We ran HSE06 on rhombohedral SnPbY2O6 (R-3, no. 148) (in the unit cell of La2PbSnO6) and found that its calculated min. direct gap is 4.138 eV. When orthorhombic Al2BiLaO6 (Imm2, no. 44) (-3% uniaxial strain parallel to [100]) is calculated with LDA (remark: doubtful: this method may have relaxed the cell to another structure than the given one), the calculated min. direct gap is 2.726 eV. When CuAu-type In0.5Ga0.5P (+1% uniaxial strain parallel to [001]) is calculated with rVV10, the calculated min. direct gap is 0.479 eV. As measured, unstrained In0.5Ga0.5P (alloy, F-43m) has a band gap of 1.9 eV (295 K). We ran vdW-DF2 on wurtzite SiC and found that its calculated min. direct gap is 4.215 eV. In experiments on SiC (cubic, F-43m), the smallest direct gap is 6.0 eV (300 K). When orthorhombic TaInO4 (Cmmm, no. 65) (+1.5% biaxial strain parallel to (001)) is calculated with DD-RSH-CAM, the calculated min. direct gap is 4.995 eV. When orthorhombic ordered Al0.5In0.5N (Pmc21, no. 26) is calculated with vdW-DF3-opt2, the calculated min. direct gap is 1.273 eV. As measured, Al0.5In0.5N (alloy, wurtzite, P63mc) has an optical gap of 2.56 eV (film, sputtered on sapphire, degenerate n-type 10^20-10^21 cm-3, Burstein-Moss shifted). We ran HSE06 on monoclinic Zn3Mg3GeO8 (C2/m, no. 12) and found that its calculated min. direct gap is 3.941 eV. We ran HSE06 on cubic InAuZr (F-43m, no. 216) (-2.25% biaxial strain parallel to (111)) and found that its calculated min. direct gap is 0.749 eV.